Calculated properties

* NaCoF6 [R-3m]: r²SCAN+U total magnetic moment per atom 0.00 μ_B/atom
* CeFe4Ni8 [I4/mmm]: r2SCAN meta-GGA V/N 12.3 A^3/atom
* Fr4Sn2S5 [Cm]: r2SCAN meta-GGA calculated density 4.73 g/cm3, energy above the lowest-energy combination of other phases 13 meV atom⁻¹
* KRuWO6 [Pmmm]: r2SCAN meta-GGA calculated density 6.19 g/cm3, atomization energy per atom 5.36 eV atom⁻¹
* RbVF₄ [No. 127]: r2SCAN meta-GGA V/N 15.3 A^3/atom
* PdRhSe₂I₂ [No. 12]: r²SCAN+rVV10 enthalpy of formation -0.37 eV atom⁻¹
* Mg₃V₂O₈ (magnesium orthovanadate) [No. 166]: r2SCAN meta-GGA V/N 10.9 A^3/atom
* Cs₂AgCuO₂ [No. 69]: HSE06 hybrid DFT computed Eg^dir 2.58 eV
* HBO [No. 155]: HSE06 hybrid DFT computed energy band gap 6.97 eV
* LiSiBO₄ [No. 82]: DFT (PBE) V/N 9.7 A^3/atom [experimental value: volume 9.29 Å³/atom (diffraction)]
* CaBe₂(BO₃)₂ [No. 70]: r2SCAN meta-GGA V/N 9.7 A^3/atom
* HoRu₂Ge₂ [No. 139]: r2SCAN meta-GGA (remark: 4f moments left out) total magnetic moment per atom 0.00 μ_B/atom
* RbOCN (rubidium cyanate) [No. 99]: r2SCAN meta-GGA calculated density 2.77 g/cm3, atomization energy per atom 5.06 eV atom⁻¹
* MgZr₂Br₆ [No. 164]: r²SCAN+rVV10 calculated density 5.02 g/cm3, energy above the lowest-energy combination of other phases 14 meV atom⁻¹, atomization energy per atom 4.08 eV atom⁻¹
* NaCrO₂ (sodium chromite) [No. 82], start: HSE06: G₀W₀@HSE06 bandgap from single-shot GW on top of HSE06 2.84 eV, G0W0/HSE06 lowest spin-allowed direct bandgap 3.17 eV, spin splitting of the conduction band edge (HSE06+G0W0) 0.39 eV, VBM spin splitting (G0W0, HSE06 starting point) 3.30 eV
* Li₂LuTl [No. 225]: r2SCAN meta-GGA enthalpy of formation -0.23 eV atom⁻¹
* AgFeF₅ [No. 15]: r²SCAN+rVV10 V/N 13.7 A^3/atom
* NbVF₆ [No. 163]: DFT (PBE) maximum local magnetic moment 2.02 μB, net magnetization 0.42 T, magnitude of the spin polarisation P at the Fermi energy 100 %, ferromagnetic stabilization energy relative to the lowest competing magnetic order 3 meV per magnetic atom
* Li₂MnGeO₄ [No. 31]: r²SCAN+rVV10 total magnetic moment per atom 0.00 μ_B/atom
* HfZrCl8 [P2]: HSE06 hybrid DFT computed energy band gap 4.83 eV
* BaAs₂ [No. 15]: r²SCAN+rVV10 enthalpy of formation -0.95 eV atom⁻¹
* LiTiBO₄ [No. 82]: the learned potential PET-MAD, at its own relaxed structure and not DFT's MLIP-relaxed volume 10.85 A^3/atom, MLIP formation energy (MLIP-relaxed structures) -2.820 eV atom⁻¹, energy relative to competing phases from a machine-learning potential at its own optimized geometries 82 meV atom⁻¹
* CoB₂O₃F₂ [No. 146]: r²SCAN+U+rVV10 maximum local magnetic moment 2.53 μB, net magnetization 0.00 T, ferromagnetic stabilization energy relative to the lowest competing magnetic order -1 meV per magnetic atom
* LiCrVF₆ [No. 146]: DFT (PBE) maximum local magnetic moment 2.70 μB, net magnetization 0.65 T, ferromagnetic stabilization energy relative to the lowest competing magnetic order 17.2 meV per magnetic atom